Computed values

Experiment gives SiO2 (phase not stated) a formation enthalpy of -910.7 kJ/mol (298 K). According to r2SCAN, silicon dioxide (P6222) (remark: doubtful: it includes the strain energy of another functional's geometry) has a formation energy from the elements of -3.04 eV/atom.
At the PBEsol level, Na4SnO4 (P-1) (remark: doubtful) shows a hole eff. mass (directional harmonic avg.) of 7.686 m_e.
According to r2SCAN, the Au-Ag-In compound AuAg9In2 (Cmmm) has a longest In–neighbour distance in the first coordination sphere of 3.007 angstrom.
As measured, TiO2 (P42/mnm) has a volume of 10.38 Å³/atom (diffraction). According to GFN1-xTB (tight binding), titania (P3121) has an atomic volume of 17.0 Å³ per atom.
According to r2SCAN, Ti2Si3C5 (R3m) (-1.2% biaxial strain in the (0001) plane) (remark: doubtful) has a hole eff. mass (directional harmonic avg.) of 0.732 m_e.
In the lab, unstrained AgZn (Pm-3m) shows a volume of 15.72 Å³/atom (diffraction). At the PBE level, β′-AgZn (Pm-3m) (-2.25% biaxial strain in the (001) plane) shows an atomic volume of 16.2 Å³ per atom.
According to PBE0, ZrSi2N4 (Pm) (+2% uniaxial strain along [100]) has a calculated energy band gap of 3.96 eV.
When FePt (L1_0, P4/mmm) is measured, the saturation moment per atom is 1.7 μB (approximate value, magnetometry). At the PBE level, FePt (Pm-3m) (remark: not the ground state) shows a net magnetization of 1.72 Bohr magnetons per atom.